Simulation summary

HISS run on YCu2Si2 in I4/mmm finished: calculated band gap = 0.00 eV
TPSSh run on InAl2P2As in Cm, monoclinic, on the lattice of InAl2P2Sb finished: calculated band gap = 2.03 eV
vdW-DF2 run on InGa4N3As2 in R3m, rhombohedral finished: volume = 18.5 Å³/atom
HSE06+D3(BJ) run on MgPt3O8 in R-3m, rhombohedral finished: calculated band gap = 0.00 eV
RS-DDH run on K2TiTeO6 in Fm-3m, cubic, on the lattice of K2HfTeO6 finished: calculated band gap = 2.61 eV
HSE06 run on CoAl4 in I4/m, tetragonal (remark: doubtful: it includes the strain energy of another functional's geometry) finished: formation energy = -0.05 eV/atom; vs experiment: CoAl4 (phase not stated): formation enthalpy -38.5 kcal/mol, or -0.334 eV/atom (298 K)
r2SCAN run on MoRuGe in P-6m2 finished: lowest optical phonon at the zone centre (negative if imaginary) = 102.3 cm⁻¹, resistivity from phonons at 300 K (in the basal plane) = 13.92 μΩ cm, resistivity from phonons at 300 K (along c) = 15.53 μΩ cm, electron-phonon coupling constant λ = 0.292, electrons' mean free path at 300 K = 10.58 nm
SevenNet-l3i5 (machine-learned potential) run on Ta4CN in I-4m2, tetragonal finished: volume = 13.9 Å³/atom
PET-OMat-S (machine-learned potential) run on SiSe2 in I-42d finished: volume = 27.8 Å³/atom; vs experiment: SiSe2 (Ibam): volume 28.28 Å³/atom (diffraction)
evGW@r2SCAN run on Sc3GaO6 in P-3m1, on the lattice of Sc3InO6 finished: calculated smallest direct gap = 4.325 eV
HSE06+BSE run on titanite-type CaGe2O5 in C2/c finished: refractive index at 589 nm with excitons = 1.974
MACE-MPA-0 (machine-learned potential) run on SnCdS2 in R-3m finished: lowest optical phonon at the zone centre (negative if imaginary) = 66.53 cm⁻¹
r2SCAN run on Pb3S2I2 in C2/m finished: volume = 35.7 Å³/atom
SevenNet-0 (machine-learned potential) run on Co8N in Fm-3m (remark: without LO-TO splitting) finished: highest zone-center phonon frequency = 465 cm-1
optB88-vdW run on Hf4IrAg in P4/mmm, tetragonal finished: density of states within about 0.4 eV of the Fermi level = 0.590 states/eV per atom
vdW-DF3-opt1 run on LaInCN2O2 in P3m1, trigonal (remark: without LO-TO splitting) finished: highest zone-center phonon frequency = 2052 cm-1